Within rev-vdW-DF2, orthorhombic silicon(IV) selenide is found to have an E$_{form}$ of -0.37 eV atom⁻¹. In experiments on it, the formation enthalpy is -180 kJ/mol (298 K, thermochemical tables). Within rev-vdW-DF2, a sheet of ScGeBiTe4 (R3m) (1 layer) is found to have an E$_{form}$ of -0.47 eV atom⁻¹.